First-principles data

When ordered BCl1.5I1.5 (#6) (at 3 gigapascals) is calculated with HSE06+D3, the calculated E_gap is 3.63 eV.

We ran HSE06 on Ag2KO4V (#121) and found that its calculated E_gap is 2.78 eV.

We ran r2SCAN on CdFe2Ti8Zn (#139) (uniaxially strained by +0.75% along [001]) and found that its calculated E_gap is 0.00 eV.

When Zr3CuZn2 (P4/mmm) is calculated with PBEsol+SOC, the calculated E_gap is 0.00 eV.

When Fe4Re (#139) is calculated with r2SCAN, the calculated E_gap is 0.00 eV.

We ran PBEsol on Ag2S2Sr (#141) (uniaxially strained by -1% along [110]) and found that its calculated E_gap is 1.83 eV.

We ran r2SCAN on CuH3Sr (#36) (at 10 gigapascals) and found that its calculated E_gap is 1.72 eV.

When MnZnSn (P4/nmm) is calculated with r2SCAN (remark: not the ground state), the calculated E_gap is 0.00 eV.

In the lab, CdO (Fm-3m) shows a band gap of 0.8 eV. When CdO (#216) is calculated with PBEsol+D3, the calculated E_gap is 0.00 eV.

We ran HSE06 on AsGaIn2P2 (#119) (+3% equibiaxial strain in (001)) and found that its calculated E_gap is 1.03 eV.

We ran HSE06 on MgS3Zn2 (#156) (at the lattice parameters of MgCd2S3) and found that its calculated E_gap is 2.76 eV.

We ran HSE12 on Cs3AgF6 (P-1) (at 4 GPa) (remark: doubtful: the cells may be in different spin or electronic states, so their differences needn't come from the stated change) and found that its calculated E_gap is 2.87 eV.

When Al2InSb3 (#44) is calculated with PBE0, the calculated E_gap is 2.13 eV.

When KAuCl2 (C2/m) is calculated with PBEsol, the calculated E_gap is 3.55 eV.

When AlLa3O (#221) is calculated with HISS, the calculated E_gap is 0.00 eV.

When AsCsLi4PRb (#25) is calculated with HSE06, the calculated E_gap is 1.34 eV.

When AlBN2 (#26) is calculated with LC-ωPBE, the calculated E_gap is 10.94 eV.

When GaAl3PAs3 (Pmm2) is calculated with HSE06, the calculated E_gap is 2.01 eV.

When Ga2Mg3O6 (#160) (at the lattice parameters of Mg3In2O6) is calculated with AK13, the calculated E_gap is 2.73 eV.

When scheelite GeO4Zr is calculated with LDA, the calculated E_gap is 3.95 eV.

When AgAlCsF6 (#5) (at the lattice parameters of RbAgAlF6) is calculated with HSE06, the calculated E_gap is 0.00 eV.

Experiment gives BS (R-3m) a band gap of 3.1 eV (rhombohedral layered r-BS, powder, 300 K, UV-visible absorption spectroscopy). We ran r2SCAN+rVV10 on r-BS (#166) and found that its calculated E_gap is 2.20 eV.

We ran HSE06 on Nb3Pd (#223) and found that its calculated E_gap is 0.00 eV.

When MgRh2Y2 (#71) (at 6 gigapascals) is calculated with N12-SX, the calculated E_gap is 0.00 eV.

Measurements on unstrained HgTe (F-43m) find a band gap of 0 eV (a semimetal, at an unstated temperature). We ran r2SCAN on HgTe (#154) (-1% equibiaxial strain in (11-20)) and found that its calculated E_gap is 0.90 eV.

As measured, unstrained Sb (amorphous) has a band gap of 0.1 eV. We ran HSE12 on rhombohedral Sb (#166) (-0.5% equibiaxial strain in (11-20)) and found that its calculated E_gap is 0.00 eV.

When Au2CuFe (#123) is calculated with TM, the calculated E_gap is 0.00 eV.

We ran HSE06 on AsCuGa2Se2 (#119) (at the lattice parameters of CuGa2AsTe2) and found that its calculated E_gap is 0.32 eV.

When Cs2H2SSe (#6) is calculated with HISS+SOC, the calculated E_gap is 4.20 eV.

As measured, AlPt (P213) has a band gap of 0 eV (a metal, no gap). When B20 AlPt is calculated with SCAN, the calculated E_gap is 0.00 eV.

In experiments on unstrained SeZn (F-43m), the band gap is 2.6 eV (300 K). When zincblende SeZn (uniaxially strained by +2.25% along [110]) is calculated with DD-RSH-CAM, the calculated E_gap is 2.87 eV.

We ran RS-DDH on Hg2InKSe4 (#23) and found that its calculated E_gap is 2.43 eV.